First-principles data

Crystal	Symmetry	Functional	Maximum local moment m_max [μB]	Magnetization [T]	min(E_non-FM) − EFM [meV per magnetic atom]	expt.
goethite (FeHO2)	Pnma	DFT (PBE)	3.40	0.00	-431	ordered moment = 3.8 μB (powder, for Fe, quoted from Bocquet and Kennedy), saturation magnetisation = 0.0025 T (goethite, weak moment from uncompensated spins at vacancies)
Cu2O4Si	I-42m	DFT (r2SCAN)	0.68	0.00	-16	-